α-tin by GFN1-xTB (tight binding) → volume 34.4 Å³ per atom; vs measured: volume = 34.19 Å³/atom (diffraction)
orthorhombic WCrLa4O12 (space group Amm2) by optB88-vdW (remark: doubtful: it includes the strain energy of another functional's geometry) → energy of mixing from La2CrO6 and La2WO6 in the I-42m structure 6.270 meV/atom
tetragonal AlIn2Sb3 (space group I-4m2), neutral Sb_In, 30-atom supercell by DFT-PBEsol → mean outward shift of the defect site's first shell of neighbours 0.136 Å, largest shift of a host atom 0.143 Å
rutile titania(001) (space group P42/mnm), 5.9-Å-thick slab by DFT-PBEsol → calculated band gap 2.70 eV; vs measured: bulk TiO2 (rutile, P42/mnm): band gap = 3.03 eV (direct forbidden)